Simulation summary

| Compound | Space group | Case | Method | Remark | Result | lab value |
|---|---|---|---|---|---|---|
| Na₄AgCl₅ | C2/m, #12 | tellurium-for-chlorine substitution (Te_Cl) (site 3 of 3), 1-in-15 replacement | DFT (r2SCAN) | - | net spin magnetization integrated over the cell 0.999 μ_B; max. atomic spin moment m_s 0.278 μ_B | - |
| Sn₂S₃Se | P3m1, #156 | phosphorus-for-sulfur substitution (P_S) (site 1 of 3), 1-in-12 replacement | optB88-vdW | doubtful: the moment doesn't fit the electron count, so bands are partly filled on this k-mesh | net spin magnetization integrated over the cell 0.508 μ_B; max. atomic spin moment m_s 0.192 μ_B | - |
| Cr3Si-type V₃Ge | - | indium-for-germanium substitution (In_Ge), 1-in-8 replacement | DFT (LDA) | doubtful: it includes the strain energy of another functional's geometry | substitution energy E_sub 2.04 eV | - |
| Sn₂Ge₃Si₃ | P1, #1 | antimony-for-tin substitution (Sb_Sn) (next to 3 Si and 1 Sn), 1-in-8 replacement | r2SCAN+rVV10 | doubtful | substitution energy E_sub 0.57 eV | - |
| chalcopyrite BeSiAs₂ | - | selenium-for-arsenic substitution (Se_As), 1-in-16 replacement | r2SCAN+D4 | - | computed widest DOS gap near the Fermi level E_F 1.076 eV; computed ε(lowest unoccupied) − ε(highest occupied) 0.000 eV | - |
| ZnCdIn4O8 | F-43m | - | DFT (PBEsol) | - | formation energy from the elements -1.57 eV per atom | - |
| (010)-oriented orthorhombic InS surface | Pnnm, #58 | 10.7 Å thick layer | DFT (PBEsol) | - | ⟨d_NN⟩ 2.572 Å; height difference between the highest and lowest nuclei in the film 7.984 Å; min. internuclear distance 2.531 Å | - |
| hexagonal CdTe | - | - | SevenNet-0 (machine-learned potential) | - | formation energy from the elements -0.48 eV per atom | CdTe (F-43m): formation enthalpy = -92.5 kJ/mol (single crystal, 298 K) |
| Y₈BiSb₃S₆ | P-6m2, #187 | - | DFT (r2SCAN) | doubtful: it includes the strain energy of another functional's geometry | formation energy from the elements -1.76 eV per atom | - |
| InAl2N3 | Cmc21 | - | DFT (PBEsol) | - | Debye temperature from elastic constants 614.6 K | - |
| Li₂NbBiO₆ | R3, #146 | - | DFT (PBE) | - | formation energy from the elements -1.82 eV per atom | - |
| Au₂Ag | P-3m1, #164 | - | DFT (LDA) | - | N(E) within ~0.2 eV of E_F 0.272 states/eV per atom; mean Fermi speed 12.82 10⁵ m/s | - |
| AuCuCd₂Pb₂ | F222, #22 | - | PET-MAD-S 1.6 (machine-learned potential) | without LO-TO splitting | top zone-centre optical mode 169 1/cm | - |
| CdZn₄S₅ | Cm, #8 | neutral vacancy on the zinc sublattice (V_Zn) (site 1 of 4), supercell of 30 atoms | DFT (PBE) | - | average outward displacement of the defect's nearest neighbors -0.036 Å; max. displacement of host atoms 0.204 Å | - |
| LiCrO₂ | C2/m, #12 | fluorine-for-oxygen substitution (F_O), 1-in-16 replacement | DFT (r2SCAN) | - | computed widest DOS gap near the Fermi level E_F 1.351 eV; computed ε(lowest unoccupied) − ε(highest occupied) 0.555 eV | - |
| RuCuAl₄ | R-3m, #166 | neutral vacancy on the ruthenium sublattice (V_Ru), 24-atom supercell, elemental reference states | DFT (r2SCAN) | doubtful: it includes the strain energy of another functional's geometry | formation energy 1.88 eV | - |
| TiVO₄ | I-4m2, #119 | - | DFT (PBE) | - | V/N 11.4 Å³ per atom | - |
| rhombohedral Bi₂Se₃ | - | 2D sheet, number of layers: 1 | DFT (PBE) | doubtful: it includes the strain energy of another functional's geometry | formation energy from the elements -0.38 eV per atom | - |
| TaNbC2 | P4/mmm | - | vdW-DF | - | N(E) within ~0.4 eV of E_F 0.341 states/eV per atom | - |
| Al5P2As3 | R3m | Pb substituting for Al (site 3 of 5), 1 in 15 | DFT (LDA) | doubtful: it includes the strain energy of another functional's geometry | substitution energy E_sub 2.29 eV | - |
| Zn6Se3Te2S | P1 | - | MACE-MPA-0 (machine-learned potential) | - | speed of sound (shear waves, polycrystal) 2.207 km/s; Debye temperature from elastic constants 259.4 K | - |
| Hg₂SeTe | Pmc2₁, #26 | - | PET-MAD-S 1.6 (machine-learned potential) | - | V/N 32.6 Å³ per atom | - |
| MgZnO₂ | P3m1, #156 | nitrogen-for-oxygen substitution (N_O) (next to 3 Mg and 1 Zn), 1-in-18 replacement | DFT (LDA) | - | computed widest DOS gap near the Fermi level E_F 1.126 eV; computed ε(lowest unoccupied) − ε(highest occupied) 0.072 eV | MgZnO2 (alloy, P63mc): band gap = 4.5 eV (film) |
| (11-20)-oriented In₂PSb surface | P3m1, #156 | 4.4 Å thick layer | PBE+D3 | - | ionisation energy 5.22 eV | - |
| TiSSe | - | neutral vacancy on the selenium sublattice (V_Se) in a sheet, 36-atom supercell, elemental reference states | DFT (PBEsol) | doubtful | formation energy 1.53 eV | - |
| Co₃Zn₂O₈ | P6₃mc, #186 | - | DFT (r2SCAN) | - | computed widest DOS gap near the Fermi level E_F 0.440 eV; computed ε(lowest unoccupied) − ε(highest occupied) 0.440 eV | - |
| LaAlTa₂O₈ | Cm, #8 | - | DFT (PBE) | - | effective mass of electrons 1.19 m₀ | - |
| HfWO₄ | F222, #22 | - | DFT (PBE) | - | N(E) within ~0.4 eV of E_F 0.456 states/eV per atom | - |
| Bi₂Sb₄Se₆Te₃ | C2/m, #12 | - | PBE+D3(BJ) | - | computed minimum vertical band gap 0.297 eV | - |
| luzonite-type InGa₃P₄ | P-43m, #215 | - | PET-MAD-S 1.6+D3(BJ) (machine-learned potential) | - | incompressibility 78 GPa | - |
| (11-20)-oriented Cu₄Al₃ surface | R-3m, #166 | 5.4 Å thick layer | DFT (r2SCAN) | doubtful: it includes the strain energy of another functional's geometry | γ_surf 1.30 J/m^2 | - |
| (11-20)-oriented CaPbS₂ surface | R-3m, #166 | 6.1 Å thick layer | HSE06@PBE | - | computed electronic band gap 0.98 eV | - |